Bi₄Y₃La₅As₂Te₂ (Cm, #8) / DFT-HSE06 / mean atomic volume: 32.1 Å³ per atom
VTiRb₄F₁₀ (C2/m, #12) / DFT-PBEsol / mean atomic volume: 18.3 Å³ per atom
Co₄Pd₄Fe (C2/m, #12) / MACE-MPA-0 (machine-learned potential) / mean atomic volume: 13.3 Å³ per atom
Al₅Co₄Rh (P4/mmm, #123) / DFT-r2SCAN / mean atomic volume: 11.7 Å³ per atom
Cu₂Au₆Ag₂Mn (C2/m, #12) / MACE-MPA-0 (machine-learned potential) / mean atomic volume: 16.8 Å³ per atom
Ni₃Pt₃Ir (R3̄, #148) / DFT-PBEsol / mean atomic volume: 13.0 Å³ per atom
Al₂Rb₂Se₃S (P1, #1) / DFT-HSE06 / mean atomic volume: 32.0 Å³ per atom
TaAlSi (P3212) / DFT-r2SCAN / mean atomic volume: 15.4 Å³ per atom
Ga₂InN₂As (Imm2, #44) / DFT-PBEsol / mean atomic volume: 15.9 Å³ per atom
Sr3V2O8 (R-3m) / PET-OMat-S (machine-learned potential) / mean atomic volume: 14.7 Å³ per atom [measured: volume = 14.10 Å³/atom (diffraction)]
Cu₄ScP₂ (R3̄m, #166) / DFT-PBEsol / mean atomic volume: 13.1 Å³ per atom
Cs₃SO₄F (P4̄3m, #215) / SevenNet-l3i5 (machine-learned potential) / mean atomic volume: 24.2 Å³ per atom
MgLaZnIn (F-43m) / DFT-PBEsol / mean atomic volume: 23.7 Å³ per atom
NiZrSi (Imm2, #44) / DFT-r2SCAN / mean atomic volume: 15.0 Å³ per atom
ZrHf₅C₂P₂ (Amm2, #38) / DFT-r2SCAN / mean atomic volume: 16.0 Å³ per atom
A15 PtTa₃ / DFT-r2SCAN / mean atomic volume: 17.3 Å³ per atom